## cubic SrSnO3 (Pm-3m), at 2.5 GPa
DFT (PBEsol) results
a: 4.035 angstrom
crystal density: 6.429 g/cm³
average nearest-neighbor distance: 2.185 angstrom
shortest Sr–neighbor distance in the first coordination shell: 2.853 angstrom
largest Sr–ligand distance in the first coordination shell: 2.853 angstrom
volumetric strain: -1.506 %
expt.: SrSnO3 (orthorhombic, Pnma) at ambient pressure: density 6.56 g/cm³ (powder, X-ray density)

## In7GaAs6Sb2 (Pm), +1.6% biaxial strain in the (100) plane, other dimensions held
DFT (PBEsol) results
total energy per atom referenced to zero strain: 5.482 meV per atom
average in-plane stress (tensile positive): 1.857 GPa

## cesium lead tin iodide (CsPbSnI₅) (Fmmm, No. 69)
PET-MAD-S 1.6 (machine-learned potential) results
average volume per atom: 42.8 Å³/atom

## AgBF₄ (Cmcm, No. 63), with the lattice vectors of NaBF₄
DFT (PBEsol) results
remark: doubtful
m_h* (harmonic average over directions): 5.325 m_0

## Na3LiV2O6 (C2/c)
PBE+U results
average volume per atom: 10.8 Å³/atom

## CrSBr (Pmmn), -1.6% uniaxial strain along [001]
DFT (LDA) results
magnetization M: 1.00 μB/atom
expt.: unstrained CrSBr (orthorhombic layered van der Waals, Pmmn): saturation moment per atom 0.9167 μB (single crystal, in a saturating field, magnetization)

## Sr2ZrNbO6 (P4/mmm)
DFT (PBE) results
E_f: -3.05 eV per atom

## Co (Im3̄m, No. 229)
DFT (PBE) results
average volume per atom: 11.1 Å³/atom
expt.: Co (Fm-3m): volume 11.13 Å³/atom (291 K, diffraction)

## BaSrPb2O6 (P4/mmm)
DFT (PBE) results
remark: doubtful
density of electronic states g(E) within roughly 0.2 eV on either side of the Fermi level: 0.147 states/eV per atom

## Sc3Al2N5 (R-3m), +2.4% biaxial strain in the (0001) plane
DFT (PBE) results
computed band gap: 0.48 eV

## Cu2OSe (R-3m)
DFT (PBEsol) results
average volume per atom: 12.3 Å³/atom

## MoSSe (P6̄m2, No. 187), -2.4% [11̄00] uniaxial strain, lateral dimensions fixed
GFN1-xTB (tight binding) results
remark: doubtful: it relaxed to a cell whose proportions differ from the given one's by over 8%
lowest q = 0 optical phonon frequency ν_opt (minus sign if imaginary): 19.87 cm⁻¹

## SiC (Cm, No. 8)
DFT (PBE) results
average volume per atom: 10.7 Å³/atom
expt.: SiC (R3m): volume 10.33 Å³/atom (diffraction)

## potassium lanthanum tin oxide (KLaSn₂O₆) (Fm3̄m, No. 225)
DFT (PBE) results
crystal density: 6.164 g/cm³
average nearest-neighbor distance: 2.219 angstrom
a: 8.199 angstrom
avg. NN distance at the K site (12 neighbors): 2.899 angstrom

## tungsten molybdenum chromium nitride (WMo₆CrN₈) (Pm, No. 6)
revPBE results
remark: doubtful: it includes the strain energy of another functional's geometry
E_f: -0.20 eV per atom

## Sb₂SeTe₂, sheet
DFT (r2SCAN) results
remark: doubtful
ionization potential: 5.68 eV

## MgCdSSe (P3m1, No. 156), biaxial ε_∥ = -2.4%, (101̄0) plane
DFT (PBE) results
average volume per atom: 25.7 Å³/atom

## ordered Sc₀.₂₅Al₀.₇₅N (Pm3̄m, No. 221)
DFT (LDA) results
average volume per atom: 8.9 Å³/atom

## KTlI2 (P-3m1)
DFT (PBEsol) results
elastic modulus C13: 12.54 GPa
elastic modulus C33: 23.90 GPa
elastic modulus C44: 11.41 GPa
Hill-averaged Poisson ratio: 0.330
longitudinal wave speed c_L in a polycrystal: 2.155 km s⁻¹
isotropic aggregate V_S: 1.085 km s⁻¹

## hafnium niobium germanide (HfNbGe₂) (R3̄m, No. 166)
DFT (r2SCAN) results
average volume per atom: 18.9 Å³/atom

## Ni2In2SnSb (P-4m2)
MACE-MPA-0 (machine-learned potential) results
remark: without LO-TO splitting
ω_max(Γ): 171 cm⁻¹

## cubic perovskite YAlO₃
DFT (PBEsol) results
computed direct band gap: 3.416 eV

## gallium aluminum arsenide (GaAl₂As₃) (I4̄m2, No. 119), biaxial ε_∥ = +1%, (001) plane
MACE-MPA-0 (machine-learned potential) results
total energy per atom referenced to zero strain: 1.354 meV per atom
average in-plane stress (tensile positive): 0.908 GPa

## TiTaAl₆ intermetallic (Cmmm, No. 65), biaxially strained by +3% in the (010) plane, cell otherwise fixed
DFT (r2SCAN) results
remark: doubtful
total energy per atom referenced to zero strain: 27.34 meV per atom